Calculated properties

Formula  Space group  Case  Method  Remark  Result  measured
BaSiSe3  C2/m  -  AM05  -  mean electron effective mass 0.72 m_e  -
TlK<sub>2</sub>InCl<sub>4</sub>  P2/m  -  DFT (LDA)  -  bulk modulus 26 GPa  -
Zn2SeTe  P3m1  -  PBE0  -  theoretical smallest direct gap 2.123 eV  ZnSe0.5Te0.5 (alloy, F-43m): band gap 2.3 eV
In<sub>3</sub>N<sub>2</sub>P  I-4m2  -  DFT (r2SCAN)  -  lowest optical phonon at the zone centre (negative if imaginary) 74.57 cm⁻¹  -
MnRh<sub>2</sub>Ga  Fm-3m  -0.75% axial strain in the [001] direction  LDA+SOC  -  density of states within about 0.2 eV of the Fermi level 0.614 states/eV per atom; largest spin moment on one atom 3.280 μB; largest orbital moment on one atom, in size 0.037 μB  -
hexagonal InSc₄SiC₂  P6̄m2  -  r2SCAN+SOC  -  formation energy -0.70 eV/atom  -
Ti<sub>4</sub>CoAg  P4/mmm  -  DFT (r2SCAN)  -  formation energy -0.17 eV/atom  -
LiSrP  P4/nmm  -  GAM  doubtful  static dielectric constant 21.2  -
alpha-B  R-3m  at 10 GPa  DFT-PBEsol  -  volume 6.9 Å³/atom  B (R-3m) at ambient pressure: volume 7.32 Å³/atom (diffraction)
TiAu2Zn  P4/mmm  on the lattice of ScAu2Zn  DFT-PBEsol  -  density of states within about 0.2 eV of the Fermi level 0.710 states/eV per atom; mean Fermi velocity 4.277 10⁵ m/s; spin polarisation near the Fermi level 28.81 %; largest spin moment on one atom 0.704 μB; Drude plasma energy (mean over directions) 4.946 eV; Drude plasma energy (in the basal plane) 4.959 eV  -
KBrCl<sub>2</sub>  R-3m  -  hybrid DFT (HSE06)  -  formation energy -1.11 eV/atom  -
VTe2  P-3m1  +2.4% shear strain between [1-100] and [0001]  DFT (LDA)  -  density of states within about 0.2 eV of the Fermi level 0.845 states/eV per atom; mean Fermi velocity 3.039 10⁵ m/s; largest spin moment on one atom 0.000 μB; spin polarisation near the Fermi level 34.93 %  -